crystal  space group  case  theory  remark  result  measured
Mg4SnN4  P-43m  -  DFT-PBEsol  -  volume 13.1 Å^3/atom  -
bismuth telluride (Bi₂Te₃)  -  free-standing 2D crystal  HSE06@PBE  -  theoretical lowest direct band-gap energy E_dir 1.753 eV  -
yttrium tantalum oxide (YTaO₄)  #65  -  SevenNet-l3i5 (machine-learned potential)  -  Voigt–Reuss–Hill shear modulus 72.32 GPa; VRH-averaged elastic modulus E 190.3 GPa; ν_H 0.315; polycrystalline longitudinal sound velocity 6.297 km/s; transverse wave speed c_T in a polycrystalline solid 3.270 km/s; Debye characteristic temperature from elastic data 455.8 K  YTaO4 (P2/c): Young's modulus = 182 GPa (film, nanoindentation)
scheelite-type AgTcO₄  -  +3% uniaxial deformation along [001]  DFT-r2SCAN  -  unit cell dimension a 5.230 angstrom; c 11.94 angstrom; calculated density 5.487 g/cm³; average nearest-neighbour interatomic distance 1.860 angstrom; average lateral strain -1.178 %  unstrained AgTcO4 (I41/a): a = 5.303, c = 11.81 Å (100 K, diffraction)
rock-salt YP  -  -  MACE-MPA-0 (machine-learned potential)  without LO-TO splitting  highest Γ-point phonon frequency 240 1/cm  -
intermetallic NaLi₅Bi₂  #156  -  DFT (LDA)  -  Debye characteristic temperature from elastic data 249.3 K  -
NbTi₂Si₂Ge  #10  (001) biaxial strain, ε = +3%  DFT-r2SCAN  -  unit cell dimension a 3.039 angstrom; unit-cell parameter b 3.823 angstrom; c 8.338 angstrom; calculated density 5.467 g/cm³; average nearest-neighbour interatomic distance 2.605 angstrom; shortest bond length from Si to its first coordination sphere 2.583 angstrom  -
intermetallic MgLa₆In  #123  -  DFT-PBEsol  -  calculated density 6.486 g/cm³; average nearest-neighbour interatomic distance 3.513 angstrom; unit cell dimension a 4.997 angstrom; c 9.972 angstrom; average distance from the In site to its 12 nearest neighbors 3.515 angstrom  -
lead zinc sulfide (PbZn₅S₆)  #156  -  PBEsol+U  -  orientationally averaged effective hole mass (harmonic average) 0.598 mₑ  -
barium monoferrite (BaFe₂S₄)  -  (001) biaxial strain, ε = +0.8%  AM05  -  theoretical lowest direct band-gap energy E_dir 0.676 eV  -
intermetallic TiVFe₂  #123  (001) biaxial strain, ε = +2%  DFT-r2SCAN  doubtful  D(E) averaged from about 0.2 eV below to about 0.2 eV above E_F 0.614 states/eV per atom; ⟨v_F⟩ 3.750 10⁵ m/s; spin polarisation near the Fermi level 36.31 %; largest atomic spin magnetic moment 1.593 μB  -
Cr2SbTe  P-6m2  +1.2% biaxial strain in the (0001) plane  DFT-PBEsol  -  magnetization M 1.52 μB/atom  -